formula  symmetry  system  measured  functional  remark  result
body-centered cubic V  -  -  bulk modulus 157 GPa (298 K, ultrasonic pulse superposition)  PET-OMat-S (machine-learned potential)  -  bulk modulus K 166 GPa
Al$_4$NP$_3$  Amm2, no. 38  -  -  DFT-LDA  -  lowest zone-center optical phonon frequency (negative if imaginary) 98.84 cm^-1
1T-PtSe$_2$  -  -  volume 20.18 Å³/atom (diffraction)  optB88-vdW  doubtful: it relaxed to a cell whose proportions differ from the given one's by over 8%  volume per atom 22.2 A^3/atom
W3ReS8  P-6m2  at 0.5 GPa  -  PBE+D3(BJ)  -  length of lattice vector a 3.147 Å; lattice parameter c 23.95 Å; density 8.033 g/cm³; mean nearest-neighbour distance 2.403 Å; mean W-site bond distance (CN = 6) 2.406 Å
TiRu2Ag  P4/mmm  -  -  optB86b-vdW  -  calculated bandgap energy 0.00 eV
InTe$_3$Zr$_2$  P-3m1, no. 164  -  -  GGA-PBEsol  doubtful: it includes the strain energy of another functional's geometry  formation energy per atom -0.59 eV per atom
O$_6$TeZn$_3$  R3, no. 146  -  -  GGA-PBEsol  -  formation energy per atom -1.31 eV per atom
cubic double perovskite NiO$_6$Sr$_2$W  -  under 2 GPa  -  GGA-PBE  -  net magnetization 0.20 μ_B/atom